compound  space group  system  functional  volume [Å³ per atom]  measured
K3Na3Cu6As4  Cm  -  PET-OMat-S (machine-learned potential)  22.8  -
Hg2SeTe  P3m1  -  PET-MAD-S 1.6 (machine-learned potential)  32.7  -
InGa5P3As3  Pm, No. 6  -3% uniaxial strain along [100]  MACE-MPA-0 (machine-learned potential)  22.8  -
NiCoB2  P21/m, No. 11  -  PBEsol  7.7  -
WCu  P4/mmm, No. 123  -3% biaxial strain in the (001) plane  PBEsol  13.3  -
Pb2SnHfO6  P4mm  -  SevenNet-0 (machine-learned potential)  14.4  -
Fe3Co3Ni4  P4mm  -  MACE-MPA-0 (machine-learned potential)  11.2  -
Co2Ag3Cu11  P3m1  -0.8% uniaxial strain along [0001]  MACE-MPA-0 (machine-learned potential)  13.1  -
Hg4SSeTe2  Pm  -  Stillinger-Weber (force field)  29.9  -
ZrVSe4  Pc, No. 7  -2.4% biaxial strain in the (001) plane  SevenNet-0 (machine-learned potential)  21.4  -
Zr5SiN8  F-43m, No. 216  -  LDA  12.3  -
ordered W0.5Mo0.5S1.5Te0.5  Imm2, No. 44  -1.5% biaxial strain in the (010) plane  MACE-MPA-0+D3(BJ) (machine-learned potential)  19.1  -
ordered InAs0.25Sb0.75  P-4m2, No. 115  at 3 GPa  PBE  32.6  -
lanthanum monoxide (LaO)  R3m, No. 160  -  MACE-MPA-0 (machine-learned potential)  21.7  -
CuGaW2O8  P2  -  MACE-MPA-0 (machine-learned potential)  11.4  -
δ-TaNi3  -  +1.5% uniaxial strain along [001]  PBE  12.4  unstrained TaNi3 (Pmmn): volume = 12.34 Å³/atom (diffraction)
CoFe  Cmme, No. 67  -  PET-OMat-S (machine-learned potential)  11.4  CoFe (Pm-3m): volume = 11.66 Å³/atom (diffraction)
La2NiMnS6  Fm-3m, No. 225  at 2.5 GPa  PET-OMat-S (machine-learned potential)  18.9  -
In2GaP3  P3m1, No. 156  +0.75% uniaxial strain along [0001]  PBEsol  23.7  -
LiInBr2I2  P2/m  -1% biaxial strain in the (100) plane  PET-OMAD-S+D3(BJ) (machine-learned potential)  27.9  -
ZrSi7C8  P3m1, No. 156  -  PBE  11.2  -
ordered Si0.5Sn0.5  P3m1, No. 156  -1% biaxial strain in the (0001) plane  GFN1-xTB (tight binding)  27.0  -
YScInN3  P3m1, No. 156  -1.6% biaxial strain in the (10-10) plane  PET-OMat-S (machine-learned potential)  12.8  -
Ge5Si7  P3m1  -  GFN1-xTB (tight binding)  22.9  -